With DFT-PBEsol, we obtain for NiFe [P4mm] (-1.5% biaxial strain in the (001) plane) an average DOS within approximately ±0.2 eV of the Fermi level of 0.755 states/eV per atom, a DOS spin polarization near E_F of -43.14 % and a largest local magnetic moment (spin contribution) of 2.652 μ_B. When unstrained NiFe (alloy, Fm-3m) is measured, the ordered moment is 2.6 μB (for Fe, neutron diffuse scattering).
With LDA+U, we obtain for La₂AlFeO₆ [P4/mmm] an average DOS within approximately ±0.2 eV of the Fermi level of 0.032 states/eV per atom, a DOS spin polarization near E_F of -3.59 % and a largest local magnetic moment (spin contribution) of 4.298 μ_B.
Calculations on ZrMoN₂ [R3̄m] (-0.75% biaxial strain in the (0001) plane) with DFT-PBEsol yield an average DOS within approximately ±0.2 eV of the Fermi level of 0.519 states/eV per atom, an elastic strain energy of 1.746 meV per atom and a mean in-plane normal stress in the tension-positive convention of -3.063 GPa.
Calculations on HfTaNi₆ [P6̄m2] (+2% biaxial strain in the (11-20) plane, other dimensions held) with DFT-PBEsol yield an average DOS within approximately ±0.2 eV of the Fermi level of 0.472 states/eV per atom, an elastic strain energy of 14.56 meV per atom and a mean in-plane normal stress in the tension-positive convention of 9.455 GPa.
With DFT (LDA), we obtain for MgIrAs₂ [R3m] an average DOS within approximately ±0.2 eV of the Fermi level of 0.541 states/eV per atom and an average electron speed at the Fermi level of 4.746 10⁵ m/s.
Calculations on Co₃PdFe₃ [R3] with DFT (LDA) yield an average DOS within approximately ±0.2 eV of the Fermi level of 0.984 states/eV per atom, a DOS spin polarization near E_F of -47.38 % and a largest local magnetic moment (spin contribution) of 2.497 μ_B.
Calculations on YZn₅ [P6/mmm] with DFT (LDA) yield an average DOS within approximately ±0.2 eV of the Fermi level of 0.309 states/eV per atom.
Calculations on L12 Ni₃Ge with DFT-PBE (remark: doubtful) yield an average DOS within approximately ±0.2 eV of the Fermi level of 0.502 states/eV per atom.
With DFT-r2SCAN, we obtain for a sheet of SnWSe4 an average DOS within approximately ±0.2 eV of the Fermi level of 0.292 states/eV per atom.
Calculations on PtNiGe₂ [Pmc2₁] (+1% uniaxial strain along [100]) with DFT-PBE yield an average DOS within approximately ±0.2 eV of the Fermi level of 0.286 states/eV per atom, an elastic strain energy of 0.561 meV per atom and a uniaxial stress (+ tensile, − compressive) of 1.236 GPa.
Calculations on tetragonal BiFeO₃ (on the lattice of BiRuO3) with PBE+U yield an average DOS within approximately ±0.2 eV of the Fermi level of 0.075 states/eV per atom, a DOS spin polarization near E_F of 66.68 % and a largest local magnetic moment (spin contribution) of 4.162 μ_B. Experiment gives unstrained BiFeO3 (perovskite, R3c) an ordered moment of 3.7 μB (for Fe, neutron diffraction).
Calculations on NbTi₃C₂Si₂ [Pmm2] with optB88-vdW yield an average DOS within approximately ±0.2 eV of the Fermi level of 0.689 states/eV per atom.
With RPBE, we obtain for Li₂AgSn [F4̄3m] an average DOS within approximately ±0.2 eV of the Fermi level of 0.282 states/eV per atom and an average electron speed at the Fermi level of 9.776 10⁵ m/s.
With DFT-r2SCAN, we obtain for a sheet of Nb₂MoReSeS₇ (-1.5% biaxial strain in its plane) an average DOS within approximately ±0.2 eV of the Fermi level of 0.326 states/eV per atom, an elastic strain energy of 7.262 meV per atom and a mean in-plane stress (σ_xx + σ_yy)/2 (negative in compression) of -2.515 N/m.
Calculations on Sr₂NbTiO₆ [P4/mmm] with RPBE+U yield an average DOS within approximately ±0.2 eV of the Fermi level of 0.202 states/eV per atom.
Calculations on C15 CaAl2 [Fd-3m] (+2% biaxial strain in the (001) plane) with WC yield an average DOS within approximately ±0.2 eV of the Fermi level of 0.462 states/eV per atom.
With DFT-PBEsol, we obtain for Ru (-1.5% biaxial strain in the (10-10) plane) an average DOS within approximately ±0.2 eV of the Fermi level of 0.778 states/eV per atom and an average electron speed at the Fermi level of 6.876 10⁵ m/s.
Calculations on ordered TiGe₀.₅Si₀.₅ [P4/mmm] with WC yield an average DOS within approximately ±0.2 eV of the Fermi level of 0.613 states/eV per atom and an average electron speed at the Fermi level of 3.780 10⁵ m/s.
With PW91, we obtain for AuCu₃Sn₄ [P2/m] (+1% biaxial strain in the (001) plane) an average DOS within approximately ±0.2 eV of the Fermi level of 0.328 states/eV per atom.
With RPBE, we obtain for RuIr₂Si₆ [I4/mmm] (on the lattice of RuCo2Si6) an average DOS within approximately ±0.2 eV of the Fermi level of 0.381 states/eV per atom.
Calculations on ordered W₀.₅Mo₀.₅Ge₀.₅Si₁.₅ [Cm] (+3% biaxial strain in the (001) plane) with DFT-r2SCAN yield an average DOS within approximately ±0.2 eV of the Fermi level of 0.120 states/eV per atom.
Calculations on rocksalt TaC [Fm3̄m] with DFT-PBEsol yield an average DOS within approximately ±0.2 eV of the Fermi level of 0.315 states/eV per atom and an average electron speed at the Fermi level of 9.583 10⁵ m/s.
Calculations on SnMoSe₄ [P3m1] (on the lattice of SnMoS4) with r2SCAN+rVV10 yield an average DOS within approximately ±0.2 eV of the Fermi level of 0.165 states/eV per atom.
Calculations on CuBiH₄ [R3̄m] with DFT-r2SCAN yield an average DOS within approximately ±0.2 eV of the Fermi level of 0.237 states/eV per atom.